Simulation summary

GaAl2NP2(100) surface [I-4m2], film 7.3 angstroms in thickness by HSE06@PBE -> E_vac − E_CBM 3.84 eV
YScTaNbO8 [P2] by r²SCAN (remark: doubtful) -> electron effective mass m* 2.65 mₑ
Sr2Co2O5 [P4/mmm] by GGA-PBEsol (remark: doubtful) -> density of states N(E) averaged over approximately E_F ± 0.4 eV 0.561 states/eV per atom, spin polarization near the Fermi level -80.78 %
Janus PtSSe by PBE+D3(BJ) -> cell volume per atom 18.3 Å^3/atom
Sn3Si4Ge7 [R3m] by GFN1-xTB (tight binding) -> Hill shear modulus 28.54 GPa, VRH Young's modulus 75.03 GPa, elastic constant C11 108.1 GPa, elastic constant C12 47.62 GPa, elastic constant C13 43.27 GPa, elastic constant C33 122.3 GPa
TaNb3V2C6(100) surface [C2/m], film 4.6 angstroms in thickness by DFT-LDA -> WF 4.36 eV
BiRuO3(11-20) surface [R3c], film 8.7 angstroms in thickness by MACE-MPA-0 (machine-learned potential) -> surface energy per unit area 0.84 J m⁻²
SiZrO4 [I-4m2], tantalum-on-zirconium substitution (Ta_Zr), -3.6% biaxial strain in the (001) plane (indexed on the ordered cell), 1 in 5 by vdW-DF-C09 (remark: doubtful: it includes the strain energy of another functional's geometry) -> substitution energy E_sub 3.03 eV
WTiN2 [P-3m1], (10-10) surface, 9.8 Å film by PET-OMat-S (machine-learned potential) -> surface energy per unit area 0.98 J m⁻²
W2CrMoO12 [Cm] by LDA+U (remark: doubtful: it includes the strain energy of another functional's geometry) -> formation energy referenced to the Pm phases of WMoO6 and WCrO6 3.945 meV per atom
B31 nickel monosilicide by vdW-DF2 -> density of states N(E) averaged over approximately E_F ± 0.2 eV 0.255 states/eV per atom
CoAg(11-20) surface [P-6m2], film 9.3 angstroms in thickness by GGA-PBEsol -> calculated electronic band gap 0.00 eV
MoSSe [P-6m2], nitrogen-on-sulfur substitution (N_S), x_N = 25% by PBE+D3(BJ) -> lattice parameter a 3.180 angstrom, lattice parameter c 12.11 angstrom, mean distance between the dopant and its 3 nearest neighbours 2.056 angstrom, relative change in mean atomic volume -4.315 %
ScSbSeTe2 [R3m], sheet, 3 layers by PBE+D3(BJ) -> cleavage energy 0.81 J m⁻²
FeSi-type ruthenium monosilicide(001) surface [P2_13], film 4.7 angstroms in thickness by LAK -> WF 4.44 eV
CoMnCTe [Pmn21] by GGA-PBEsol -> lattice parameter a 2.946 angstrom, b lattice parameter 6.797 angstrom, lattice parameter c 5.430 angstrom, theoretical density 7.744 g/cc, average distance from each atom to its closest neighbor 2.072 angstrom, min. internuclear distance 1.909 angstrom
In2AlAsSb2 [Imm2], germanium-on-aluminum substitution (Ge_Al), in-plane biaxial strain of -4.5%, (001)-oriented ({001} in the tetragonal setting), 1 of 5 sites doped by PBEsol+D3 -> calculated energy of the lowest unoccupied state relative to the highest occupied state 0.000 eV
NbW2MoS8 [P3m1] by DFT-LDA (remark: doubtful) -> density of states N(E) averaged over approximately E_F ± 0.4 eV 0.188 states/eV per atom
zinc tin nitride [R3m], neutral nitrogen vacancy (V_N) (next to 3 Sn and 1 Zn), 28-atom cell, μ_i = μ_i(pure element) by PET-OMat-S+D3(BJ) (machine-learned potential) -> defect formation energy 1.26 eV
TiTaSi4 [Amm2] by r²SCAN -> cell volume per atom 14.4 Å^3/atom
2H-WTe2 [P63/mmc], sheet, 3 layers by HSEsol -> E_vac − E_VBM 5.05 eV
hexagonal BaVSe3 [P6_3/mmc] by PET-OMat-S (machine-learned potential) -> cell volume per atom 25.6 Å^3/atom; vs lab value: volume 24.87 Å³/atom (diffraction)
VNi2, (001) surface slab, around 8 angstroms thick, outermost nickel swapped out for silver by GGA-PBEsol -> density of states N(E) averaged over approximately E_F ± 0.2 eV 0.859 states/eV per atom
wurtzite silicon carbide, boron-on-silicon substitution (B_Si), -0.75% (0001) epitaxial strain, dopant fraction 1/18 by GGA-PBEsol -> lattice parameter a 3.052 angstrom, lattice parameter c 5.042 angstrom, mean distance between the dopant and its 4 nearest neighbours 1.740 angstrom, relative change in mean atomic volume -0.579 %